Benchmark for Tl3AsSe3 (R3m)

Band gap
- calculated, r2SCAN: 1.01 eV
- calculated, G0W0 from HSE06, on the r2SCAN+rVV10 structure: 1.43 eV
- calculated, PBE: 0.77 eV
- calculated, PBE0: 1.85 eV
- calculated, r2SCANh, on the r2SCAN+rVV10 structure: 1.19 eV
- calculated, rSCAN: 0.94 eV
- calculated, PBEsol: 0.29 eV
- calculated, HLE17, on the r2SCAN+rVV10 structure: 1.21 eV
- calculated, PBEsol with ACBN0's U's, on the r2SCAN+rVV10 structure: 0.68 eV
- calculated, LDA: 0.66 eV
- calculated, mBJ, on the r2SCAN+rVV10 structure: 1.03 eV
- calculated, GW (G0W0 from PBE): 1.23 eV
- calculated, vdW-DF-cx: 0.36 eV
- calculated, HSE06: 1.27 eV
- expt.: 1.3 eV

Volume
- calculated, r2SCAN0: 30.16 Å³/atom
- calculated, PBE: 31.45 Å³/atom
- calculated, HSE06: 30.88 Å³/atom
- calculated, r2SCAN+D3: 28.99 Å³/atom
- calculated, vdW-DF3-opt2: 28.9 Å³/atom
- calculated, PBEsol: 27.82 Å³/atom
- calculated, SevenNet-l3i5 (machine-learned potential): 31.7 Å³/atom
- calculated, PBE0: 30.75 Å³/atom
- calculated, TPSS: 29.53 Å³/atom
- calculated, r2SCAN: 30.12 Å³/atom
- calculated, rVV10: 30.27 Å³/atom
- calculated, revPBE+D3: 28.2 Å³/atom
- calculated, LDA: 26.51 Å³/atom
- calculated, optB86b-vdW: 28.97 Å³/atom
- expt.: 28.50 Å³/atom (diffraction)

Density
- calculated, HSE06: 7.107 g/cm³
- calculated, PBE: 6.976 g/cm³
- calculated, r2SCAN+rVV10: 7.63 g/cm³
- calculated, r2SCAN: 7.284 g/cm³
- calculated, PBEsol: 7.881 g/cm³
- calculated, HSEsol: 7.68 g/cm³
- expt.: 7.83 g/cm³
- expt.: 7.7 g/cm³

C33
- calculated, optB88-vdW: 29.9 GPa
- calculated, PBE: 16 GPa
- calculated, rVV10: 33.4 GPa
- calculated, r2SCAN+D3: 32 GPa
- calculated, rev-vdW-DF2: 30.9 GPa
- calculated, r2SCAN: 25.6 GPa
- calculated, HSE06: 17.4 GPa
- calculated, PBE0: 19 GPa
- calculated, LDA: 38.6 GPa
- calculated, PBEsol: 28.4 GPa
- calculated, PBE+D3: 32.8 GPa
- calculated, revPBE+D3: 35.5 GPa
- calculated, optB86b-vdW: 33.2 GPa
- calculated, LAK: 22.9 GPa
- expt.: 37.2 GPa (acoustic velocity)

Static dielectric constant
- calculated, r2SCAN and r2SCAN+rVV10: 23.9
- expt.: 26 (microwave measurement at 9.6 GHz)

Lattice constant a
- calculated, LDA: 9.562 Å
- calculated, r2SCAN: 10.08 Å
- calculated, OFR2: 9.876 Å
- calculated, AM05: 9.945 Å
- calculated, r2SCAN-L: 10.15 Å
- calculated, revPBE+D3: 9.807 Å
- calculated, PBEsol: 9.78 Å
- calculated, PBE: 10.24 Å
- calculated, optB86b-vdW: 9.938 Å
- calculated, rVV10: 10.09 Å
- calculated, HSE06: 10.16 Å
- calculated, r2SCANh: 10.06 Å
- calculated, optB88-vdW: 10.06 Å
- calculated, PBE0: 10.15 Å
- expt.: 9.8 Å
- expt.: 9.87 Å (single crystal, single-crystal X-ray diffraction)

Melting point
- calculated, r2SCAN: 593.1 K
- expt.: 583 K (hexagonal, single crystal)
- expt.: 584 K